At the LDA+U level, SrV2PdO8 (space group P-3) shows a low-frequency dielectric constant of 19.1.
At the TM level, SrCu4P2 (space group R-3m) shows a cell volume per atom of 15.2 A^3/atom.
According to optB86b-vdW, Pt7Mg (space group Fm-3m) has a formation enthalpy of -0.34 eV/atom. Measurements on Pt7Mg (Fm-3m) find a formation enthalpy of -211.2 kJ/mol (powder, 298 K, solution calorimetry in liquid tin).
At the MACE-MPA-0 (machine-learned potential) level, wolframite-type magnesium molybdate (space group P2/c) (remark: without LO-TO splitting) shows a highest optical phonon frequency at Γ of 838 cm-1.
At the SevenNet-0 (machine-learned potential) level, lonsdaleite-type elemental tin shows a cell volume per atom of 36.7 A^3/atom. Experiment gives Sn (I41/amd) a volume of 27.05 Å³/atom (diffraction).
According to HISS, barium titanium trisulfide (space group P4mm) has a cell volume per atom of 22.3 A^3/atom. In the lab, BaTiS3 (P63/mmc) shows a volume of 22.92 Å³/atom (diffraction).
According to optB88-vdW, Na2Pb2S3 (space group C2/m) has a m_e* of 0.48 m_0.
According to hybrid DFT (HSE06), Al5As4Sb (space group R3m) has a computed VBM–CBM gap of 1.23 eV.
At the DFT-PBEsol level, CsKAl2Pb2 (space group P4mm) (on the lattice of CsKIn2Pb2) shows a mean distance to the closest neighbouring atom of 3.201 Å and an average nearest-neighbor distance at the 4-coordinate Al site of 2.956 Å.
According to r2SCAN+D3(BJ)-ATM+SOC, Sc3ZnIn3Si2 (space group P-62m) has a formation enthalpy of -0.45 eV/atom.
According to DFT-PBEsol, La2AlSi (space group Pmc21) has a lowest q = 0 optical phonon frequency ν_opt (minus sign if imaginary) of 63.39 cm-1, a λ of 0.509 and a 300 K electron mean free path of 2.301 nm.
At the DFT-PBEsol level, TiPt2Ni (space group I-4m2) shows a density of states N(E) averaged over approximately E_F ± 0.2 eV of 0.743 states/eV per atom, a mean Fermi velocity ⟨v_F⟩ of 2.508 10⁵ m/s, an intraband plasma frequency ω_p (isotropic average) of 3.496 eV, an in-plane Drude plasma frequency of 3.021 eV, a Drude ħω_p (c-axis component) of 4.292 eV and a ⟨ρλ⟩ (orientational average) of 15.71 10⁻¹⁶ Ω m².
According to DFT-PBEsol, LiNbTeO6 (space group R3) has a long-wavelength refractive index n_∞ averaged over polarisation directions of 2.286 and a birefringence n_∥ − n_⊥ relative to the optic axis of 0.053.
According to hybrid DFT (HSE06), silicon dioxide (space group I-42d) has a computed VBM–CBM gap of 7.59 eV. As measured, SiO2 (hexagonal, P3121) has a band gap of 8.9 eV (direct).
According to DFT (r2SCAN), W3Mo (space group R-3m) has a density of states N(E) averaged over approximately E_F ± 0.4 eV of 0.463 states/eV per atom and a highest Gamma-point phonon wavenumber of the calculated cell of 236.8 cm-1.
At the r2SCAN+D3(BJ)-ATM level, In3Ga3Sb2As4 (space group Cm) shows a cell volume per atom of 27.2 A^3/atom.
At the DFT-PBEsol level, RhPdAs (space group F-43m) (on the lattice of RhNiAs) shows a λ of 0.296 and a 300 K electron mean free path of 17.17 nm.
At the MS-PBEl level, Au2In (space group I4/mcm) shows a density of states N(E) averaged over approximately E_F ± 0.2 eV of 0.282 states/eV per atom.
At the DFT (r2SCAN) level, Mg3O2Se (space group Immm) shows a computed minimum direct band gap of 1.672 eV.
At the PET-MAD-S 1.6 (machine-learned potential) level, Ti6PdSn (space group Pm-3) (remark: without LO-TO splitting) shows a highest optical phonon frequency at Γ of 275 cm-1.
At the PBEsol+DMFT level, Au3Pd (space group Fmmm) shows a largest paramagnetic-state d-shell local moment at long times of 0.000 μB, a largest unscreened (instantaneous) d-shell local moment of 0.623 μB and a quasiparticle mass enhancement factor m*/m_b of 1.013.
At the r2SCAN+rVV10 level, Sr2MnSnO6 (space group I4/m) shows a cell volume per atom of 12.0 A^3/atom.
According to rev-vdW-DF2, Mg5Ti3 (space group I4/mmm) has a formation enthalpy of 0.21 eV/atom.
According to PET-OMAD-S+D3(BJ) (machine-learned potential), BeZn4SeTe4 (space group Imm2) has a cell volume per atom of 24.6 A^3/atom.